formula  space group  system  measured  functional  result
GeSc₂Se₂Te₂  R3m, rhombohedral  (0001) plane strained biaxially by +3%, remaining dimensions unchanged  -  rVV10  nearest-neighbor distance averaged over all atoms 2.809 Å; distance from germanium to the closest atom in its first coordination shell 2.815 Å; distance from germanium to the furthest atom in its first coordination sphere 2.815 Å
Pd3Ni3GeSi2  P-6  +1.6% biaxial strain in the (0001) plane  -  PET-OMat-S (machine-learned potential)  V/N 13.2 Å³/atom
PtPdNi₂  C2/m, monoclinic  uniaxial strain ∥ [100]: -1%  -  BLYP  average DOS within approximately ±0.2 eV of the Fermi level 1.542 states/eV per atom; average Fermi velocity 2.386 10⁵ m/s; spin polarization ratio near the Fermi energy -74.84 %; highest spin magnetic moment among all atomic sites 0.822 μ_B; energy difference ΔE with respect to the unstrained lattice 0.811 meV atom⁻¹; longitudinal stress in uniaxial tension (+) or compression (−) -2.007 GPa
fluorite-type ScH₂  -  biaxial ε∥ = +3%, (001) plane  -  DFT-LDA  average DOS within approximately ±0.2 eV of the Fermi level 0.241 states/eV per atom; average Fermi velocity 5.501 10⁵ m/s; energy difference ΔE with respect to the unstrained lattice 7.783 meV atom⁻¹; average in-plane normal stress (+ tensile, − compressive) 5.400 GPa
sphalerite ZnSe  -  uniaxial strain ∥ [110]: +1.2%  unstrained ZnSe (F-43m): volume = 22.55 Å³/atom (diffraction)  Stillinger-Weber (force field)  V/N 22.9 Å³/atom
CsSnClIBr  P4/mmm  -  -  r2SCAN meta-GGA  V/N 41.1 Å³/atom
HfSSe  P3m1  +1.5% uniaxial strain along [1-100], other dimensions held  -  DFT-LDA  calculated energy gap 0.34 eV
Ag₂CuAl  P3m1, trigonal  external pressure of 2.5 GPa  -  PET-OMAD-S (machine-learned potential)  V/N 14.8 Å³/atom